Calculated properties

PdBrCl in P21/c / r²SCAN+rVV10 / formation energy per atom: -0.55 eV/atom
CsIn3 in I-4m2 / HSE / calculated bandgap: 0.24 eV
LiScIrSn in F-43m / r²SCAN / cell volume per atom: 16.8 Å³ per atom
CsZrI3 in P63/mmc / r²SCAN+rVV10 / mass per unit volume: 5.12 g/cc / energy relative to competing phases: 81 meV atom⁻¹ / cohesive energy: 3.49 eV/atom / density of states at the Fermi level: 0.29 per eV per atom
ZnGa2TiN4 in P-42m / r²SCAN / formation energy per atom: -0.81 eV/atom
YTl3O in P4/nmm / r²SCAN+rVV10 / degree of current spin polarization (negative when minority-spin dominated): 0.0 % / root-mean-square band velocity at EF: 7.35 10⁵ m/s / minimum plasma energy ħω_p over all directions: 1.39 eV / resistivity–mean free path product: 19.1 10⁻¹⁶ Ω m² / ρλ figure of merit along the optimum axis: 13.3 10⁻¹⁶ Ω m² / ρλ along the worst axis: 161.4 10⁻¹⁶ Ω m²
Na3Ba3Bi2Sb in P-62m / r²SCAN+rVV10 / calculated bandgap: 1.05 eV
RaPb2F6 in Immm, no spin / HSE / cell volume per atom: 18.9 Å³ per atom
La2MgO4 in P42/ncm / r²SCAN / ion-clamped dielectric constant (r²SCAN): 4.44
LiTlSe in P4/nmm / r²SCAN+rVV10 / average in-plane hole effective mass: 0.81 m_e
K9Ca3Rh4Si4 in P4/nmm / r²SCAN / smallest principal value of ħω_p: 2.39 eV / flat-surface solar absorptance: 41 % / LSPR quality factor −ε′/ε″ (λ = 633 nm): 1.00 / optical reflectivity at a wavelength of 633 nm: 53 % / visible light transmittance of a film 10 nm thick: 73 % / reflectance difference between polarizations at 633 nm: 33 points
LaSiH in Cmcm / r²SCAN / mass per unit volume: 5.10 g/cc / energy relative to competing phases: -78 meV atom⁻¹ / density of states at the Fermi level: 0.15 per eV per atom
Ba2BiInO6 in Fm-3m / rev-vdW-DF2 / formation energy per atom: -2.06 eV/atom
KNbMoO6 in R3m / r²SCAN / cell volume per atom: 13.6 Å³ per atom
Cs2NiAs2 in Cmcm / r²SCAN+rVV10 / calculated EP at the smallest direct gap: 0.02 eV
Tl2ZrCl6 in P21/c / r²SCAN+rVV10 / mass per unit volume: 4.80 g/cc / energy relative to competing phases: -83 meV atom⁻¹ / cohesive energy: 3.89 eV/atom; vs experiment: Tl2ZrCl6 (Fm-3m): density 4.65 g/cm³
NaNb3O4 in P-4m2 / r²SCAN / cell volume per atom: 11.0 Å³ per atom
Dy3BiGe3S12 in R3c, temperature: 300 / r²SCAN / maximum directional lattice thermal conductivity at 300 K from the Boltzmann transport equation with r2SCAN: 0.58 W/m·K / direction-averaged phonon thermal conductivity of the isotopically pure crystal at 300 K from the Boltzmann transport equation with r2SCAN: 0.43 W/m·K / 4ph scattering rate Γ_4ph normalised by the total rate for heat-carrying modes at 300 K (BTE with r2SCAN force constants): 12 % / Λ50 at 300 K (phonon BTE, r2SCAN): 2.6 nm
Li3SrMg4Pt2 in R-3m / r²SCAN / cell volume per atom: 19.6 Å³ per atom
Ba2ZnMoO6 in Fm-3m / r²SCAN (remark: without LO-TO splitting) / highest phonon wavenumber at q = 0 (without LO–TO splitting): 779 cm⁻¹; vs experiment: highest zone-centre phonon 785 cm⁻¹ (powder, Raman)
Ca2YCd2 in P4/mbm / r²SCAN / maximum local magnetic moment: 0.24 μB / magnetisation μ0M: 0.07 T / Fermi-level spin polarization magnitude: 35 % / energy change from FM to the most stable non-FM ordering: 5 meV per magnetic atom
CsCd4As2I3 in C2 / r²SCAN+rVV10, averaged at 300 K / average hole effective mass: 0.94 m_e
Sc4NCl6 in Pbam / r²SCAN+rVV10 / formation energy per atom: -2.31 eV/atom
PbSiO4 in I41/amd / r²SCAN / mh* along the heaviest direction: 7.72 m_e / splitting between the top two valence bands at the VBM: 0.14 eV / smallest vertical gap to the next band up among states near the conduction band edge: 1.92 eV / smallest separation ΔE_min to the next band for near-edge hole states: 0.11 eV / abs(Ec↑ − Ec↓): 0.00 eV / magnitude of the exchange splitting of the valence band edge: 0.00 eV
CaBi2Br2 in R-3m / HSE / calculated direct band gap: 0.97 eV
NbBeH in Cmcm / phonons alone in r²SCAN, at 300 K / electron MFP at 300 K from r²SCAN: 19.8 nm
TaMoSe4 in P-6m2 / optB86b-vdW / cell volume per atom: 21.3 Å³ per atom
Y2ZnO2 in I4/mmm / r²SCAN, from the optical spectrum / ωp,intra: 4.56 eV
Lu2Ge2O7 in P41212, temperature: 300 / Boltzmann equation in r²SCAN / mode-averaged phonon linewidth normalized by frequency at 300 K with the r2SCAN meta-GGA: 1.9 % / fractional contribution of intermode tunnelling to κph at T = 300 K from the phonon Boltzmann equation in r2SCAN: 10 %
ScMoN2 in P63/mmc / r²SCAN / formation energy per atom: -1.23 eV/atom
CsAsF4 in P21 / HSE / calculated bandgap: 6.22 eV
KPo in P63/mmc / GGA-PBE / total magnetic moment per atom: 0.00 Bohr magnetons per atom